With r²SCAN, we obtain for Cu2Al2Te3S (C2) an E_f of -0.53 eV atom⁻¹.
When PaCl5 (C2/c) is measured, the formation enthalpy is -1145 kJ/mol (single crystal, 298 K). With optB86b-vdW, we obtain for protactinium pentachloride (C2/c) an E_f of -2.04 eV atom⁻¹.
With r²SCAN, we obtain for LiVN2 (Pna21) an E_f of -1.02 eV atom⁻¹.
Experiment gives ScS (Fm-3m) a formation enthalpy of -413 kJ/mol (powder, 298 K, mass-loss Knudsen effusion). With GGA-PBEsol, we obtain for rocksalt scandium monosulfide (Fm-3m) an E_f of -2.01 eV atom⁻¹.
As measured, Cs2WCl6 (Fm-3m) has a formation enthalpy of -1446 kJ/mol (298 K, combustion calorimetry). Calculations on vacancy-ordered double perovskite cesium hexachlorotungstate(IV) with r²SCAN yield an E_f of -1.71 eV atom⁻¹.
Calculations on NaSrAsS4 (Ama2) with r²SCAN+rVV10 yield an E_f of -1.15 eV atom⁻¹.
Calculations on Hf2MoO6 (Pbcn) with HSE yield an E_f of -2.99 eV atom⁻¹.
With r²SCAN+rVV10, we obtain for RbCuTe (P4/nmm) an E_f of -0.59 eV atom⁻¹.